[rev-vdW-DF2] Sb2SiTe4 (R-3m) (remark: without spin-orbit coupling): calculated band gap = 0.07 eV
[r2SCAN] Si30BC28N (P3), temperature: 300, carriers: electrons, doping: 19: ratio of the best axis's peak power factor with electrons at 300 K by AMSET to the worst axis's at that doping = 20.2, peak figure of merit with electrons at 300 K for an assumed lattice = 0.65, electrons' deformation potential = 3.1 eV, electronic permittivity, as AMSET was given it = 6.7, static permittivity, as AMSET was given it = 10.1, polar phonon's effective energy = 117 meV
[vdW-DF3-opt2] F3 Nb2 S4 Si1 (R3m, #160): volume = 19.7 Å³ per atom
[r2SCAN] NaLiBe3O4 (sodium lithium beryllium oxide) (C2/m, #12): magnetic moment = 0.00 μB per atom
[r²SCAN+rVV10] AgIn5Se8 (silver indium selenide) (Pmma, #51): calculated band gap = 0.25 eV; vs experiment: AgIn5Se8 (P-42m): band gap = 1.1 eV (polycrystal, UV-vis absorption edge)
[r²SCAN+rVV10] ScAl7P8 (scandium aluminum phosphide) (P3m1, #156), (10-10) slab, against: water (remark: about 0.5 eV less on a face of like energy): semilocal ionisation energy = 6.14 eV, semilocal electron affinity = 4.04 eV
[r2SCAN] MnNiAl2 intermetallic (I4/mmm, #139), neutral point defect V_Mn: change of the net moment by a vacancy = 4.02 μB
[vdW-DF3-opt2] Ge6 S7 Tl2 (Cm, #8): calculated band gap = 0.12 eV
[r2SCAN] Cs1 Ir3 Pr5 Ru9 Sb2 Si10 (Pmm2, #25): volume = 19.2 Å³ per atom
[r2SCAN] Al8 Ni6 Pt4 Ti1 Zn1 (I4/mmm, #139): volume = 12.8 Å³ per atom
[DD-RSH-CAM with spin-orbit coupling] RbSrCl3 (R-3): calculated excess of the least direct gap over the band gap by DD-RSH-CAM = 0.00 eV
[r2SCAN] Ag1 O6 Te1 V1 (P-31c, #163): formation energy = -1.41 eV per atom